DFT results

Compound	Symmetry	expt.	Theory	Cell volume per atom [A^3/atom]
beta-plumbic oxide	P4$_2$/mnm, no. 136	volume = 13.88 Å³/atom (diffraction)	DFT-HSE06	13.9